WMoNiAl (space group F-43m) by PBEsol (remark: without LO-TO splitting) -> top optical phonon 314 cm⁻¹
KAlH₂ (space group Cmcm, #63) by PBEsol (remark: without LO-TO splitting) -> top optical phonon 1596 cm⁻¹
BaCaMg (space group I4mm), +1% biaxial strain in the (110) plane by PBEsol (remark: without LO-TO splitting) -> top optical phonon 182 cm⁻¹
Ce₂Rh (space group R-3m, #166) by SevenNet-0 (machine-learned potential) (remark: doubtful: it relaxed to a cell whose proportions differ from the given one's by over 8%; without LO-TO splitting) -> top optical phonon 85 cm⁻¹
BaO4Br2 (space group Ccce) by MACE-MPA-0+D3(BJ) (machine-learned potential) (remark: without LO-TO splitting) -> top optical phonon 718 cm⁻¹
SrCaCd (space group P4/nmm, #129) by HSEsol (remark: without LO-TO splitting) -> top optical phonon 206 cm⁻¹
Pt2CuAl (space group Pmmm) by PBEsol (remark: without LO-TO splitting) -> top optical phonon 298 cm⁻¹
Al₄SnSiSe₂ (space group I-4, #82) by PBEsol (remark: without LO-TO splitting) -> top optical phonon 423 cm⁻¹
SrZnSi (space group P6₃/mmc, #194) by BEEF-vdW (remark: without LO-TO splitting) -> top optical phonon 281 cm⁻¹
La₂AgCuSi₂ (space group P-6m2, #187) by HSE06 (remark: without LO-TO splitting) -> top optical phonon 290 cm⁻¹
ScPdAuSn (space group F-43m) by HSE06 (remark: without LO-TO splitting) -> top optical phonon 196 cm⁻¹
AlSb (space group F-43m) by PBEsol+D3(BJ) (remark: without LO-TO splitting) -> top optical phonon 330 cm⁻¹ [experimental value: highest zone-centre phonon = 319 cm⁻¹ (infrared reststrahlen reflectivity)]
ordered Hf₀.₂₅Ti₀.₇₅C (space group Pm-3m, #221) by PET-OMat-S (machine-learned potential) (remark: without LO-TO splitting) -> top optical phonon 650 cm⁻¹
SrPdO₃ (space group P6₃22, #182) by r²SCAN (remark: without LO-TO splitting) -> top optical phonon 616 cm⁻¹
Zr2Cu3Si (space group R-3m) by PET-OMat-S (machine-learned potential) (remark: without LO-TO splitting) -> top optical phonon 310 cm⁻¹
BaZnOSe (space group P3m1, #156), on the lattice of BaZnOTe by PET-MAD-S 1.6 (machine-learned potential) (remark: without LO-TO splitting) -> top optical phonon 504 cm⁻¹
NbNiCo4 (space group F-43m), on the lattice of NbIrCo4 by r²SCAN (remark: without LO-TO splitting) -> top optical phonon 365 cm⁻¹
Au₂HgSiSSe₃ (space group Cm, #8) by PBEsol (remark: without LO-TO splitting) -> top optical phonon 488 cm⁻¹
ZrIn₂Al (space group I-4m2, #119) by AM05 (remark: without LO-TO splitting) -> top optical phonon 224 cm⁻¹
W₂PtPd₃ (space group Pmm2, #25) by r²SCAN (remark: without LO-TO splitting) -> top optical phonon 221 cm⁻¹
Zr₃NiO (space group Cmcm, #63), -1% biaxial strain in the (001) plane by MACE-MPA-0 (machine-learned potential) (remark: without LO-TO splitting) -> top optical phonon 346 cm⁻¹
Na₂Li₄PSb (space group Pmm2, #25) by PBEsol+D4 (remark: doubtful: it relaxed to a cell whose proportions differ from the given one's by over 8%; without LO-TO splitting) -> top optical phonon 452 cm⁻¹
IrPdCuGa (space group F-43m, #216), +1% biaxial strain in the (001) plane by SOGGA (remark: without LO-TO splitting) -> top optical phonon 222 cm⁻¹
Rb2ZrCl2Br4 (space group C2/m), +1% uniaxial strain along [010] by r²SCAN (remark: without LO-TO splitting) -> top optical phonon 306 cm⁻¹